[DFT (PBEsol)] ScSrPO [Pmc21]: atomic volume = 23 Å³/atom
[r²SCAN+SOC] BiSrBaBr [R-3m]: atomic volume = 42 Å³/atom
[MACE-MPA-0 (machine-learned potential)] In2Zr4BN [P-3m1]: atomic volume = 18 Å³/atom
[WC] chalcostibite copper antimony disulfide, (001)-plane biaxial strain: -2.4%: atomic volume = 20 Å³/atom [measured: unstrained CuSbS2 (Pnma): volume = 20.69 Å³/atom (diffraction)]
[PET-OMat-S (machine-learned potential)] AlGaP2 [P-4m2]: atomic volume = 21 Å³/atom
[DFT (PBEsol)] BiZn3Sr3Na3As2 [Imm2]: atomic volume = 26 Å³/atom
[HSE06+D3(BJ)] selenium (Se) [C2/m], at 3 GPa: atomic volume = 23 Å³/atom [measured: Se (P21/c) at ambient pressure: volume = 30.28 Å³/atom (diffraction)]
[PET-OMAD-S (machine-learned potential)] Ca3Si5 [P-62m]: atomic volume = 21 Å³/atom
[r2SCAN meta-GGA] VFePt2 [P4/mmm] (remark: doubtful): atomic volume = 14 Å³/atom
[HSE06 hybrid DFT] AlHg2 [P21/m] (remark: doubtful: it relaxed to a cell whose proportions differ from the given one's by over 8%): atomic volume = 22 Å³/atom
[optPBE-vdW] trinickel aluminide (Ni3Al) [Fm-3m]: atomic volume = 11 Å³/atom
[DFT (PBEsol)] Zn3Ag [I4/mmm]: atomic volume = 14 Å³/atom
[OFR2] Lu3Sb2S [P-3m1]: atomic volume = 24 Å³/atom
[DFT-LDA] InAg2Ca [Fm-3m], at 4.5 GPa: atomic volume = 19 Å³/atom
[r2SCAN meta-GGA] Ni3As2O8 [P-1]: atomic volume = 12 Å³/atom [measured: Ni3As2O8 (Cmce): volume = 10.51 Å³/atom (diffraction)]
[HSE06 hybrid DFT] AlGa3Sb3N [Pmm2]: atomic volume = 23 Å³/atom